Calculated properties

[LDA] NbCo (space group P-6m2): volume = 13.5 Å³/atom
[PBEsol] tetragonal In2GaBAs4 (space group I-4), (100) plane strained biaxially by -1%: volume = 22.1 Å³/atom
[HSE06] tetragonal ordered In0.5Al0.5P (space group P-4m2), +2% uniaxial strain parallel to [001]: theoretical smallest direct gap = 2.476 eV; vs experiment: In0.5Al0.5P (alloy, F-43m): smallest direct gap = 2.69 eV (film, 5 K)
[r2SCAN] orthorhombic ordered Sn0.5Ge0.5CO4 (space group Cmm2), in the SnGeSi2O8 lattice: theoretical smallest direct gap = 3.441 eV
[PET-OMAD-S (machine-learned potential)] orthorhombic InGaAlP3 (space group Imm2): shear modulus (Hill average) = 36.34 GPa, Young's modulus (Hill average) = 93.79 GPa, Poisson's ratio (Hill average) = 0.290, Vickers hardness (empirical estimate) = 5.488 GPa, longitudinal speed of sound in a polycrystal = 5.653 km/s, transverse speed of sound in a polycrystal = 3.073 km/s
[HSE06@PBE] Ruddlesden-Popper Ba2ZrS4, (001) plane strained biaxially by -1%: theoretical smallest direct gap = 1.724 eV
[r2SCAN] tetragonal Zr2Rh (space group I4/mcm): volume = 19.9 Å³/atom
[HSE06] trigonal Hf2ZrSSe5 (space group P3m1), (0001) plane strained biaxially by +0.8%: theoretical smallest direct gap = 1.657 eV